Computed values

Formula, Space group, Case, experiment, Method, Remark, Result
CoSn-type PbRh, -, -, -, r²SCAN, -, calculated density 12.21 g/cm3; energy relative to competing phases -22 meV/atom; DOS(E_F) 0.32 per eV per atom
thortveitite-type Mg2As2O7, C2/m, -, -, the Bethe-Salpeter equation (on r²SCAN's bands), -, "total oscillator strength f_tot of the first bright exciton 1.28 per nm³; oscillator strength f of the lowest-energy bright exciton, maximized over light polarization 3.8 per nm³; BSE binding energy of the lowest singlet exciton 0.747 eV; E(first bright exciton) − E(S_1) 0.000 meV; E(first non-dark singlet) − E(S_1) 0.000 meV"
PtSrSb, P6̄m2, -, -, PBEsol, -, calculated density 8.55 g/cm3; DOS(E_F) 0.47 per eV per atom
C12A7, P1, -, "Ca12Al14O33 (I-43d): formation enthalpy -19414 kJ/mol, or -3.4104 eV/atom (298 K)", r²SCAN, -, enthalpy of formation -3.30 eV atom⁻¹
α-mercurous molybdate, -, -, -, r²SCAN+rVV10, -, calculated density 8.35 g/cm3; energy relative to competing phases -18 meV/atom; cohesion energy 4.10 eV atom⁻¹
MnNiLi₂O₄, P2/c, -, -, r²SCAN+U, -, magnetization M 0.00 Bohr magnetons per atom
Ta3O6N, Cc, -, -, r²SCAN, -, calculated density 9.12 g/cm3; energy relative to competing phases 53 meV/atom; cohesion energy 7.33 eV atom⁻¹
Mo₄WAs₂Se₈, Imm2, -, -, r²SCAN, -, magnetization M 0.00 Bohr magnetons per atom
Sc4CS3, Cmmm, -, -, r²SCAN, -, enthalpy of formation -1.86 eV atom⁻¹
Na3AgS2, Ibam, -, -, r²SCAN+rVV10, -, magnetization M 0.00 Bohr magnetons per atom
Fe₂LaSrN₃, C2, -, -, r²SCAN, -, electron effective mass 4.56 mₑ
cesium tin fluoride, R3m, gap: HSE06, -, the Bethe-Salpeter equation (on r²SCAN's bands), -, "BSE binding energy of the lowest singlet exciton 0.843 eV; E(first bright exciton) − E(S_1) 0.000 meV; total oscillator strength f_tot of the first bright exciton 4.49 per nm³; oscillator strength f of the lowest-energy bright exciton, maximized over light polarization 6.7 per nm³; energy of the lowest singlet exciton relative to the lowest triplet 924.6 meV"
LiBF4, Imma, -, -, "a learned potential, harmonic, on a structure that the potential relaxed and DFT didn't", -, "MLIP-predicted lowest ω_opt(Γ) (< 0 if imaginary) 56 cm-1; ML-potential frequency of the top Gamma-point phonon excluding the LO shift 1221 cm-1; phonon ω_min over cell-doubling q (ML potential, < 0 if imaginary) 46 cm-1; MLIP minimum phonon frequency ω_min (negative if imaginary, otherwise 0) 0 cm-1; phonon ω_max (MLIP) 1259 cm-1; first moment of the normalised phonon DOS from a machine-learned potential 457 cm-1"
BePtPd, P4/mmm, -, -, r²SCAN, -, calculated density 13.73 g/cm3; energy relative to competing phases 100 meV/atom; cohesion energy 4.98 eV atom⁻¹; DOS(E_F) 0.59 per eV per atom
PtPdPo₂, P3̄m1, -, -, PBE, -, enthalpy of formation -0.22 eV atom⁻¹
Tl₂La, P6/mmm, -, -, r²SCAN, -, enthalpy of formation -0.40 eV atom⁻¹
sodium tetrafluoroborate, I4₁/a, -, -, r²SCAN, -, calculated band gap E_g 9.07 eV
AlRhThSi, Cmcm, -, -, r²SCAN, -, volume 19.3 Å³/atom
FeTl₂IF₄, P2₁/c, -, -, r²SCAN, -, volume 20.4 Å³/atom
Co₂KSe₂Br₂, Immm, -, -, r²SCAN+rVV10, -, max. atomic moment 1.05 Bohr magnetons; magnetisation μ_0M 0.00 T; modulus of the electron spin polarization P(E_F) 0.0 %; energetic preference for ferromagnetism over the lowest-lying alternative ordering -23 meV per magnetic atom
RuTcLaSi₂, I4̄m2, -, -, anisotropic Eliashberg theory in PBEsol, -, superconducting critical temperature T_c (anisotropic Migdal–Eliashberg) 0.9 K
K2PdBr4, P4/mmm, -, "optical gap 1.82 eV (single crystal, 8 K, optical absorption), density 3.559 g/cm³", HSE06+D3, -, calculated lowest direct bandgap 2.54 eV; calculated density 3.78 g/cm3; energy relative to competing phases -25 meV/atom
MoTeO₅, Pc, NM calculation, -, r²SCAN+rVV10, -, calculated density 5.16 g/cm3; cohesion energy 4.86 eV atom⁻¹
Sn₃TeSe₅, P31m, -, -, r²SCAN+rVV10, -, calculated Kane energy E_P of the lowest direct interband transition 0.02 eV; calculated offset of the absorption edge above E_g 0.49 eV
BC₂N, P222₁, -, -, r²SCAN+D4, -, "conduction-band density of states effective mass 0.43 mₑ; smallest vertical gap to the next band up among states near the conduction band edge 0.78 eV; minimum directional electron effective mass 0.30 mₑ; maximum directional electron effective mass 0.56 mₑ; energy of the next band above the CBM at the same k-point, relative to the CBM 0.87 eV; hole DOS mass 0.47 mₑ"
Pt₃Li₅Sb₃, R3m, -, -, r²SCAN, -, volume 17.6 Å³/atom
TiLaSi₃, P6₃/mmc, -, -, r²SCAN, -, magnetization M 0.00 Bohr magnetons per atom
tin disulfide, P6₃/mmc, "temperature: 600, doping: 20", -, scattering in proportion to the density of states in r²SCAN with spin-orbit coupling, -, "thermoelectric power for 10²⁰ electrons/cm³ at 600 K assuming a relaxation time inversely proportional to the density of states -171 μV/K; S (p = 10²⁰ cm⁻³, T = 600 K, τ⁻¹ ∝ DOS) 384 μV/K"
Co₃ErSi₂, Imma, -, -, r²SCAN, 4f moments left out, magnetization M 0.00 Bohr magnetons per atom
Sn₂GaRh₅, I4/mcm, NM calculation, -, r²SCAN, -, enthalpy of formation -0.33 eV atom⁻¹
Cs2TiBr6, Fm-3m, -, formation enthalpy -1553 kJ/mol, r²SCAN+rVV10, -, enthalpy of formation -1.77 eV atom⁻¹
WO2Cl2, Cc, -, WO2Cl2 (phase not stated): formation enthalpy -186.5 kcal/mol (298 K), r²SCAN+D4, -, enthalpy of formation -1.81 eV atom⁻¹